Crystal; Symmetry; observed; Theory; αa (300 K) [ppm/K]; αb (300 K) [ppm/K]; αc(300 K) [ppm/K]
Nb3Au2; I4/mmm; -; r²SCAN; 6.7; 6.7; 12.6
AlB2-type HfB2; P6/mmm; linear thermal expansion coefficient 6.39 10⁻⁶/K (polycrystal, in the basal plane, 298 to 1023 K, high-temperature X-ray diffraction), linear thermal expansion coefficient 6.81 10⁻⁶/K (along c, 300 to 1000 K, X-ray diffraction); r²SCAN; 4.4; 4.4; 6.2
Zr5ZnSb3; P63/mcm; -; r²SCAN; 8.5; 8.5; 10.6
InGa7N8; Cm; -; r²SCAN; 3.7; 4.1; 4.0
Y2SiO5; P21/c; Y2SiO5 (C2/c): linear thermal expansion coefficient 8 10⁻⁶/K (approximate value); r²SCAN; 5.7; 13.9; 3.9
ilmenite-type zinc metagermanate; -; -; r²SCAN; 6.3; 6.3; 12.7
Nb2O2F3; C2/c; -; r²SCAN; 3.5; -0.4; 2.7
CuCd2GaTe4; I-42m; -; r²SCAN+rVV10; 9.1; 9.1; 4.7